First-principles data

Task: estimate the r²SCAN result for LiFeMn2O6 [R3, #146].
Answer: magnetic moment 0.1 μB/atom

Task: estimate the PBEsol result for HfZrCrN3 [I4mm] (on the lattice of HfZrTiN3).
Answer: magnetic moment 0.4 μB/atom

Task: estimate the PBEsol result for InFe3O6 [R3, #146] (under biaxial strain of +3% in the (0001) plane).
Answer: magnetic moment 0.5 μB/atom

Q: What does PBE+U give for GdNi4Pb2 [I4/mcm, #140]?
A: The magnetic moment is 1.0 μB/atom.

Task: estimate the PBEsol result for stannite copper manganese tin selenide (shear strain of +1.8% between the [001] and [100] directions).
Answer: magnetic moment 0.6 μB/atom

Q: What does r²SCAN give for Ba2FeNbO6 (barium iron niobate) [P4/mmm, #123] (+3.6% uniaxial deformation along [001]) (remark: not the ground state)?
A: The magnetic moment is 0.5 μB/atom.

Q: What does PBE give for PtNi [R-3m, #166]?
A: The magnetic moment is 0.5 μB/atom.
Experiment gives Ni0.5Pt0.5 (alloy, Fm-3m) a saturation moment per atom of 0.22 μB (average moment per atom).

Q: What does PBEsol give for HfNbVTiO8 [Pmmm, #47]?
A: The magnetic moment is 0.1 μB/atom.

Task: estimate the revPBE result for VFe [Pm-3m] (-1% biaxial strain in the (001) plane).
Answer: magnetic moment 0.4 μB/atom
As measured, unstrained VFe (Pm-3m) has a saturation moment per atom of 0.41 μB (saturation magnetisation).

Q: What does PBEsol give for W2MoCo [Fm-3m, #225] (+1.6% uniaxial deformation along [111])?
A: The magnetic moment is 0.4 μB/atom.

Task: estimate the MS2 result for VSe2 (vanadium diselenide) [P-3m1, #164] (remark: doubtful).
Answer: magnetic moment 0.3 μB/atom

Q: What does PBE give for C14 Laves phase TiFe2 (+2.4% uniaxial deformation along [0001]) (remark: doubtful)?
A: The magnetic moment is 0.9 μB/atom.